Computed values

1. AlB2-type ZrB2 (P6/mmm): GGA-PBEsol resistivity times mean free path, ρλ (in the basal plane) 22.22 10⁻¹⁶ Ω m², resistivity times mean free path, ρλ (along c) 25.13 10⁻¹⁶ Ω m², Poisson's ratio (Hill average) 0.133, longitudinal speed of sound in a polycrystal 9.639 km/s, transverse speed of sound in a polycrystal 6.274 km/s, elastic Debye temperature 948.2 K [lab value: Poisson's ratio 0.11 (polycrystal), Debye temperature 585 K (calorimetric, low temperature, acoustic modes only convention, low-temperature heat capacity)]
2. hafnium nickel germanide HfNiGe (No. 216): GW (G₀W₀@PBE) (remark: doubtful: the step to a band edge, which was taken from another method's bands, may not hold here) computed band gap 1.17 eV
3. SiSn (No. 187), -2.4% (0001) biaxial strain: TPSS (remark: doubtful: the gap is so narrow that the bands may be crossed or inverted) computed smallest direct gap 0.465 eV
4. hafnium niobium nitride HfNbN (No. 156): GGA-PBEsol energy of formation -1.18 eV per atom
5. antifluorite Mg2Sn (Fm-3m), -1.5% biaxial strain in the (001) plane: optB88-vdW lowest optical phonon at the zone centre (negative if imaginary) 197.7 cm⁻¹
6. potassium scandium telluride KScTe2 (No. 166): GGA-PBEsol lowest optical phonon at the zone centre (negative if imaginary) 92.75 cm⁻¹
7. nickel disilicide (No. 225), at 8 GPa: PET-OMAD-S (machine-learned potential) lowest optical phonon at the zone centre (negative if imaginary) 345.1 cm⁻¹
8. zirconium hafnium nitride ZrHfN2 (No. 187): GGA-PBEsol (remark: doubtful) mean Fermi velocity 4.794 10⁵ m/s